Calculated properties

Sn2Pb3S2Te3 (Cm, monoclinic), Al incorporated on the Sn sublattice (next to 3 S and 3 Te), 1-in-6 replacement / DFT-r2SCAN (remark: doubtful: it includes the strain energy of another functional's geometry) / substitutional energy 0.0 eV
MoSrF6 (I4/m, tetragonal) / SevenNet-0 (machine-learned potential) / G_VRH 14.78 GPa / Hill Young's modulus EH 37.87 GPa / elastic stiffness coefficient c11 36.56 GPa / elastic stiffness coefficient c12 25.82 GPa / elastic stiffness coefficient c13 7.26 GPa / elastic stiffness coefficient c33 121.5 GPa
SrPt2GaAl (I-4m2), Ir substituting for Pt, 1 in 10 / r2SCAN+SOC (remark: doubtful: it includes the strain energy of another functional's geometry) / substitutional energy 0.8 eV
(110)-oriented Ge3Se4 surface (C2/m, monoclinic), 14.3 Å slab / PBEsol+D3 / DOS within ~0.2 eV of EF 0.257 states/eV per atom
Cr2Ag2SbS6 (C2/m), (010) surface, 10.7 Å film / TM (remark: doubtful: it includes the strain energy of another functional's geometry) / surface formation energy 0.6 J m⁻²
Si4Ge3Sn (Cmm2, orthorhombic), neutral vacancy on the Sn sublattice, pure-element reservoirs, 32-atom supercell / DFT (LDA) (remark: doubtful: it includes the strain energy of another functional's geometry) / defect formation enthalpy ΔHf 3.3 eV
Zn5Ni3La2 (P-4m2, tetragonal), neutral native Ni interstitial, pure-element reservoirs, 30-atom supercell / DFT-r2SCAN / defect formation enthalpy ΔHf 0.2 eV
CoPtNi2Al2 (P4mm), Ru substituting for Co, 1 in 4 / DFT-PBEsol / DOS within ~0.4 eV of EF 0.839 states/eV per atom / spin polarization near the Fermi level -20.74 % / net spin magnetization integrated over the cell 4.455 μ_B / largest on-site spin moment 1.183 μ_B
(001)-oriented AgV4S8 surface (I-4m2, tetragonal), 14.4 Å slab / r2SCAN+D3(BJ) / workfunction 5.7 eV
AuKBr6 (P-1, triclinic), neutral vacancy on the Br sublattice (3-fold site), 32 atoms/cell / DFT-PBEsol / net spin magnetization integrated over the cell 1 μ_B / largest on-site spin moment 0.296 μ_B
ruthenium monoboride (I4_1md, tetragonal) / r2SCAN+rVV10 (remark: doubtful: it includes the strain energy of another functional's geometry) / enthalpy of formation -0.3 eV atom⁻¹
BaWN3 (C2/m), O substituting for N (next to 1 N), 1 in 18 / OFR2 (remark: doubtful: it includes the strain energy of another functional's geometry) / substitutional energy -0.9 eV
La5Ge2Te (Fmmm, orthorhombic) / DFT-HSE06 / DOS within ~0.4 eV of EF 0.955 states/eV per atom
tungsten tetrachloride (C2/m, monoclinic), neutral vacancy on the W sublattice, 40 atoms/cell / rVV10 / net spin magnetization integrated over the cell 0.000 μ_B / largest on-site spin moment 0.118 μ_B
β-magnesium molybdate, Pd incorporated on the Mg sublattice (site 1 of 2), 1-in-4 replacement / r2SCAN0 / calculated widest band gap in the vicinity of the Fermi level 4.448 eV / calculated HOMO-LUMO gap 4.448 eV / net spin magnetization integrated over the cell 2 μ_B / largest on-site spin moment 1.479 μ_B [experimental value: MgMoO4 (C2/m): optical gap = 4.97 eV (the energy at which the edge's Urbach tails converge, from 100 to 500 K, by optical absorption, on a single crystal)]
MoBaF6, thin (11-20)-oriented layer, about 11 Å thick, orientation given in the ordered crystal's axes, with bromine in place of the outermost fluorine / DFT-PBEsol / workfunction 5.5 eV